Computed values

Within RPBE, a (001)-oriented surface of rock-salt hafnium carbide [Fm-3m] (9.3 Å film) is found to have a work function φ of 3.56 eV. In the lab, HfC (Fm-3m) shows a work function of 4.63 eV.

Within PBE, InGa$_{2}$Sn$_{3}$ [I-4m2] is found to have a mass density of 6.622 g/cc, an average nearest-neighbor distance of 2.932 angstrom, a lattice parameter a of 5.684 angstrom, a unit-cell edge length c of 9.475 angstrom, an average distance from Ga to its 6 nearest neighbors of 3.000 angstrom and an average distance from In to its 6 nearest neighbors of 3.060 angstrom.

Sr2TiReO6 [No. 225] was studied in PBE, where its density of states N(E) averaged over approximately E$_{F}$ ± 0.4 eV equals 0.344 states/eV per atom, its electron spin polarization in an energy window around E$_{F}$ equals 18.63 % and its max. atomic spin moment m$_{s}$ equals 1.031 μB.

Within SevenNet-l3i5 (machine-learned potential), Ru3PtO8 [Cmmm] is found to have a bulk modulus B of 243 GPa.

Within PBE, a (11-20) surface slab of strontium disilicide (SrSi$_{2}$) (about 10 Å thick, with Ca for the outermost Sr) is found to have a calculated band gap of 0.00 eV.

A neutral As antisite on the P site (As$_\text{P}$) in InAlPAs [Cc] (32-atom cell) was studied in PBEsol, where its average nearest-neighbor outward relaxation at the defect site equals 0.061 angstrom and its maximum atomic displacement in the host lattice equals 0.073 angstrom.

ZrTiNbN3 [Imm2] was studied in SevenNet-0 (machine-learned potential), where its mean atomic volume equals 11.0 A^3/atom.

SbSe$_{3}$ [P4/mmm] was studied in PBEsol, where its mean atomic volume equals 23.6 A^3/atom.

Na$_{8}$SnGeO$_{6}$ [P1] was studied in PBEsol, where its mass density equals 3.060 g/cc, its average nearest-neighbor distance equals 2.123 angstrom, its lattice parameter a equals 5.733 angstrom, its unit cell dimension b equals 5.798 angstrom, its unit-cell edge length c equals 8.657 angstrom and its average distance from Sn to its 3 nearest neighbors equals 2.037 angstrom.

Within PET-OMAD-S (machine-learned potential), ordered Cd$_{0.2}$Zn$_{0.8}$Te [R3m] is found to have a bulk modulus B of 46 GPa.

A neutral Se antisite on the S site (Se$_\text{S}$) (site 3 of 4) in a sheet of HfSn$_{2}$S$_{4}$Se$_{2}$ (27-atom cell) was studied in PBE (remark: doubtful), where its valence band maximum below the vacuum level equals 6.34 eV.

A (11-20)-oriented surface of InGaSbAs [R3m] (6.6 Å film) was studied in PBE, where its calculated band gap equals 0.22 eV.

Within PBE, the (10-10) surface of hexagonal ReB2 [P63/mmc] (5.0 Å film) (remark: doubtful: it includes the strain energy of another functional's geometry) is found to have a surface energy per unit area of 3.32 J/m².

Within r²SCAN+D3(BJ)-ATM, neutral interstitial H (H$_\text{i}$) in titanium dioxide (TiO$_{2}$) [P3$_{1}$21] (27-atom cell) is found to have a net spin magnetization integrated over the cell of 0.926 μB and a max. atomic spin moment m$_{s}$ of 0.181 μB.

An ultrathin sheet of ordered InSe$_{0.5}$S$_{0.5}$ [Pm] (2 layers) was studied in HSE06@PBE, where its E$_{vac}$ − E$_{CBM}$ equals 4.34 eV.

The (110) surface of Au2AgSn [Cmcm] (10.2 Å film) was studied in r²SCAN (remark: doubtful), where its work function φ equals 4.68 eV.

A (100)-oriented surface of ordered GaAs$_{0.8}$Sb$_{0.2}$ [Imm2] (8.2 Å film) was studied in PBE (remark: doubtful: it includes the strain energy of another functional's geometry), where its surface energy per unit area equals 0.50 J/m².

Within PET-OMat-S (machine-learned potential), MnCo$_{2}$Pd$_{3}$Ni$_{6}$ [Pm] is found to have an E$_{f}$ of -0.01 eV atom⁻¹.

Hf$_{4}$WC$_{5}$ [R-3m] was studied in PBEsol, where its lattice parameter a equals 3.214 angstrom and its unit-cell edge length c equals 39.41 angstrom.

La2Ti2O7 [Cmc21] was studied in r²SCAN, where its lattice parameter a equals 3.909 angstrom, its unit cell dimension b equals 25.59 angstrom and its unit-cell edge length c equals 5.579 angstrom.

Within PBE, a (11-20)-oriented surface of Ga$_{3}$PAs$_{2}$ [P3m1] (3.9 Å film) (remark: doubtful: it includes the strain energy of another functional's geometry) is found to have a surface energy per unit area of 0.49 J/m².

A sheet of Pt2Se3Te [P3m1] (2 layers) was studied in PBE+D3(BJ) (remark: doubtful), where its work function φ equals 5.14 eV.

Within PBEsol, a neutral Te-on-Cr antisite (6-fold site) in a sheet of VCr2SeSTe4 (supercell size: 27 atoms) (remark: not the ground state; doubtful) is found to have a work function φ of 4.80 eV.

A sheet of MoWTe4 was studied in PBEsol (remark: doubtful: the cell and its end members may not have kept one structure), where its alloy formation energy referenced to the corresponding MoTe$_{2}$ and WTe$_{2}$ sheets equals -1.124 meV per atom.

Within PBE, a (11-20)-oriented surface of Si$_{3}$GeSn$_{2}$ [P3m1] (4.2 Å film, hydrogen-capped) is found to have a calculated direct band gap of 1.964 eV.

CoPdNi [P3m1] was studied in PET-OMat-S (machine-learned potential), where its E$_{f}$ equals 0.07 eV atom⁻¹.

Within PBEsol, Li$_{2}$MnTa$_{3}$O$_{8}$ [R3m] is found to have a mean atomic volume of 11.3 A^3/atom.

A (110)-oriented surface of ordered Ba$_{0.5}$Sr$_{0.5}$O [P4/mmm] (5.4 Å film) was studied in PBE0@PBE, where its E$_{vac}$ − E$_{CBM}$ equals 0.78 eV.

The (11-20) surface of TlBiSeTe [R3m] (6.6 Å film) was studied in r²SCAN, where its valence band maximum below the vacuum level equals 4.49 eV.

Within r²SCAN+D3(BJ), KNa$_{2}$Cl$_{3}$ [Immm] is found to have an E$_{f}$ of -2.18 eV atom⁻¹.

A (0001) surface slab of Mg$_{3}$Au (about 8 Å thick, with Hg for the outermost Mg) was studied in PBEsol, where its calculated band gap equals 0.00 eV.

HfVS4 [P2/m] was studied in PBE+D3(BJ), where its mean atomic volume equals 18.9 A^3/atom.